{"compound": "hexagonal cadmium telluride", "system": "-2% biaxial strain in the (0001) plane", "experiment": "CdTe (P63mc): band gap 1.47 eV (film, UV-Vis absorption)", "method": "DFT (LDA)", "computed minimum vertical band gap [eV]": 0.700}
{"compound": "GeZnSi2O6", "space_group": "R3", "method": "PW91", "remark": "doubtful: it includes the strain energy of another functional's geometry", "E_form [eV atom⁻¹]": -2.03}